Simulation summary

formula; space group; system; method; remark; result; observed
rock-salt strontium monosulfide (110); -; 10.6-Å-thick slab; TASK; -; calculated smallest direct gap 3.488 eV; bulk SrS (NaCl structure, Fm-3m): smallest direct gap = 4.83 eV (2 K, at X)
fergusonite gadolinium orthoniobate; -; P_{O} defect (3-fold site), on 1 of 16 sublattice sites; r²SCAN50; doubtful; calculated widest gap near the Fermi level 4.194 eV; undoped GdNbO4 (monoclinic fergusonite, C2/c): band gap = 4.93 eV (powder, UV-vis diffuse reflectance)
CdZn₅B₂P₂O₁₄; No. 1; -; r2SCAN; -; "density 4.592 g/cm³; mean distance to the nearest neighbour 1.608 Å; lattice constant a 4.950 Å; lattice constant b 8.014 Å; lattice constant c 8.170 Å; mean distance from Zn to its 4 nearest neighbours 2.024 Å"; -
Fe-Co-Pt-Ni compound Fe₃Co₃Pt₂Ni₂; No. 99; neutral V_{Fe} defect (site 2 of 3), calculated in a cell of 40 atoms; PBEsol; -; "density of states within about 0.4 eV of the Fermi level 1.010 states/eV per atom; spin polarisation near the Fermi level -43.19 %; net spin moment of the cell 58.5 μB; largest spin moment on one atom 2.800 μB"; -
GaIn₃P₃As; No. 38; -; r2SCAN; -; "calculated widest gap near the Fermi level 0.834 eV; calculated gap between filled and empty levels 0.834 eV"; -
copper monoxide (CuO); No. 131; vanadium replacing Cu, on 1 of 16 sublattice sites; HSE06; -; "net spin moment of the cell 2 μB; largest spin moment on one atom 1.855 μB"; -
V-Mo-Fe compound VMoFe₂; No. 123; -; PBEsol; -; energy of formation -0.07 eV/atom; -
Au-Ag-In compound Au₈AgIn₂; No. 71; (001) surface plane, 5.9-Å-thick slab; r2SCAN; doubtful; work function 4.72 eV; -
Mg-W-Pd compound MgWPd₆; No. 123; neutral V_{Mg} defect, 32 atoms per supercell, pure elements as reference; r²SCAN-L; doubtful: it includes the strain energy of another functional's geometry; defect formation energy 2.54 eV; -
Sc3RuRh2Ga3; P-62m; (10-10) surface, 18.9 Å film; r2SCAN; -; density of states within about 0.2 eV of the Fermi level 0.601 states/eV per atom; -
lithium strontium selenide (Li₂SrSe₂); No. 164; (112̄0) surface plane, 6.4-Å-thick slab; TPSS; -; electron affinity 2.06 eV; -
Hf-Ta-Ni compound Hf₂TaNi; No. 123; -; PBEsol; -; bulk modulus 159 GPa; -
SnGeSSe; No. 11; -; SCAN; -; calculated smallest direct gap 1.139 eV; -
Ga₈P₇As; No. 42; neutral As_{Ga} defect (site 4 of 4), calculated in a cell of 32 atoms; HSE06; -; "calculated widest gap near the Fermi level 0.632 eV; calculated gap between filled and empty levels 0.632 eV"; -
indium aluminum sulfide (InAlS₃); -; atomically thin sheet; r2SCAN; -; "lattice constant a 3.766 Å; lattice constant b 6.168 Å; height between the outermost atoms 7.143 Å"; -
Ba-Sr-Ag compound Ba₂SrAg; No. 62; (100) surface plane, 12.7-Å-thick slab; r2SCAN; -; "mean distance to the nearest neighbour 3.321 Å; distance between the film's outermost nuclei 11.71 Å; shortest distance between two atoms 3.141 Å"; -
Sc-Ru-Co compound Sc₆Ru₅Co; No. 71; (001) surface plane, 13.4-Å-thick slab; PBEsol; -; density of states within about 0.2 eV of the Fermi level 0.744 states/eV per atom; -
Pt-Ti-Al compound PtTiAl₃; No. 156; -; r2SCAN; -; "lattice constant a 4.251 Å; lattice constant c 5.490 Å; density 6.261 g/cm³; mean distance to the nearest neighbour 2.578 Å; mean distance from Ti to its 11 nearest neighbours 2.805 Å"; -
manganese chromium oxide (MnCr₂O₈); -; neutral Mn_{Cr} defect in a sheet, calculated in a cell of 33 atoms; r2SCAN; -; "net spin moment of the cell 10 μB; largest spin moment on one atom 2.600 μB"; -
Sc-Pd-Ga compound Sc₃PdGa₂; No. 123; (101) surface plane, 6.3-Å-thick slab; PBEsol; -; surface energy 1.66 J/m2; -
Co5Ni7B4; P1; -; PBEsol; doubtful: the cells may differ in a second way, such as a distortion that only some of them made, so their differences needn't come from the stated change; energy of formation -0.21 eV/atom; -
ZrNbMn2; P4/mmm; -; r2SCAN; -; calculated band gap 0.00 eV; -
Sc-Hf-Zr-Zn compound Sc₂HfZr₃Zn₆; No. 107; -; r2SCAN; -; "density of states within about 0.4 eV of the Fermi level 0.651 states/eV per atom; energy of mixing from ScZr2Zn3 and ScHf2Zn3 in the P4/mmm structure -0.174 meV/atom"; -
Sn2GeSi3N8; C2/m; -; LDA; -; "calculated widest gap near the Fermi level 1.104 eV; calculated gap between filled and empty levels 1.104 eV"; -